Calculated properties

[PBE] NiAs-type CrSb [P63/mmc], spins ferromagnetic: E_f = 0.10 eV per atom [experiment: CrSb (P63/mmc): formation enthalpy -6 kJ/mol (give or take 0.028, at 298 K, by direct synthesis calorimetry)]
[PBE] Zn3SeTe2 [No. 119]: E_f = -0.44 eV per atom
[LDA] Ga4Fe2WMoGe4 [No. 121]: E_f = -0.03 eV per atom
[optB88-vdW] Zr3CN2 [No. 12]: E_f = -1.76 eV per atom
[PET-OMat-S (machine-learned potential)] ordered Sn0.5Ge0.5 [No. 156]: E_f = 0.08 eV per atom
[PBEsol] PbCdSSe [R3m]: E_f = -0.51 eV per atom
[PBE] AlSrGeH [No. 156]: E_f = -0.50 eV per atom
[r2SCAN] NbTaLi2O6 [No. 148] (remark: doubtful: it includes the strain energy of another functional's geometry): E_f = -2.82 eV per atom
[r2SCAN+D3(BJ)] Mo2W2S3Te5 [No. 6]: E_f = -0.46 eV per atom
[PBE] Nb2LaKO6 [No. 123]: E_f = -2.73 eV per atom
[PBE] Te3MoO12 [No. 229] (remark: doubtful: it includes the strain energy of another functional's geometry): E_f = -0.97 eV per atom
[PBE+D3(BJ)] ReMo3S8 [No. 187]: E_f = -0.85 eV per atom
[PET-OMat-S (machine-learned potential)] ordered Bi2S1.5Te1.5 [No. 12] (remark: doubtful: it includes the strain energy of another functional's geometry): E_f = -0.24 eV per atom
[PBE] HfSi7C8 [No. 156] (remark: doubtful: it includes the strain energy of another functional's geometry): E_f = -0.16 eV per atom
[PBE] Al6NiCoRu [No. 156]: E_f = -0.35 eV per atom
[PET-MAD-S 1.6 (machine-learned potential)] Nb2TaN3 [C2/m]: E_f = -1.14 eV per atom
[SevenNet-l3i5 (machine-learned potential)] nickel monoarsenide [No. 36] (remark: doubtful): E_f = -0.30 eV per atom [experiment: NiAs (hexagonal, P63/mmc): formation enthalpy -72 kJ/mol (298 K)]
[LDA] ordered HfS1.75Se0.25 [No. 160] (remark: doubtful: it includes the strain energy of another functional's geometry): E_f = -1.61 eV per atom
[PBE] pyrite-type nickel diarsenide: E_f = -0.21 eV per atom
[optB88-vdW] MnSi [P63/mmc], started as NiAs type (remark: doubtful: it includes the strain energy of another functional's geometry): E_f = -0.22 eV per atom [experiment: MnSi (P213): formation enthalpy -60.2 kJ/mol]
[PBEsol] GaSc4Y2N7 [No. 160] (remark: doubtful: it includes the strain energy of another functional's geometry): E_f = -1.93 eV per atom
[rev-vdW-DF2] PbSi5C5Sn [No. 156]: E_f = -0.10 eV per atom
[PBEsol] ZnK2O2 [No. 71]: E_f = -1.20 eV per atom
[PBEsol] WTa2HfC4 [No. 160]: E_f = -0.59 eV per atom
[PBEsol] MoZrN2 [P-6m2]: E_f = -1.04 eV per atom
[MACE-MPA-0 (machine-learned potential)] gallium antimonate [No. 152]: E_f = -1.57 eV per atom
[PBEsol] LiVS2 [C2/m]: E_f = -1.17 eV per atom
[PBE] WSbBr [No. 187] (remark: doubtful: it includes the strain energy of another functional's geometry): E_f = 0.42 eV per atom
[PBEsol] MnAuS2 [No. 166]: E_f = -0.47 eV per atom
[r2SCAN] CGeSi6 [P3m1] (remark: doubtful: it includes the strain energy of another functional's geometry): E_f = 0.27 eV per atom
[RPBE] AuPdGe2 [No. 31] (remark: doubtful: it includes the strain energy of another functional's geometry): E_f = -0.13 eV per atom
[PBEsol] cubic perovskite CdTiO3 [Pm-3m]: E_f = -2.17 eV per atom [experiment: CdTiO3 (phase not stated): formation enthalpy -1231.8 kJ/mol, or -2.5535 eV/atom (298 K)]